Computed values

Compound & Symmetry & System & Method & Remark & Maximum zone-center phonon frequency (no LO-TO splitting) [cm-1] & expt. \\
\hline
Ni$_{3}$S$_{2}$ & R32, no. 155 & ε$_{biax}$ = +3% in the (0001) plane, all other strains zero & PBE & without LO-TO splitting & 301 & unstrained Ni3S2 (R32): highest zone-centre phonon 351 cm⁻¹ (Raman) \\
CaPbTi$_{2}$O$_{6}$ & Pmm2, no. 25 & - & SevenNet-l3i5 (machine-learned potential) & doubtful: it relaxed to a cell whose proportions differ from the given one's by over 8%; without LO-TO splitting & 754 & - \\
ZnHgSSe & R3m, no. 160 & constrained to the CdHgSSe lattice & MACE-MPA-0 (machine-learned potential) & without LO-TO splitting & 225 & - \\
cubic Li$_{3}$Bi & - & uniaxially strained by -2.25% along [111], zero transverse strain & PBE+D3(BJ) & without LO-TO splitting & 400 & - \\
LaIrP & I4$_{1}$md, no. 109 & ε$_{biax}$ = -2.25% in the (110) plane, all other strains zero & PET-OMAD-S (machine-learned potential) & without LO-TO splitting & 382 & - \\
Cd2AsBr & P3m1 & - & LDA & without LO-TO splitting & 211 & - \\
LiMg & P-6m2, no. 187 & (10-10)-plane biaxial strain: +1.5% & CHGNet 0.3.0 (machine-learned potential) & without LO-TO splitting & 253 & - \\
CaSrTi$_{2}$O$_{6}$ & P4mm, no. 99 & - & PBE & without LO-TO splitting & 802 & - \\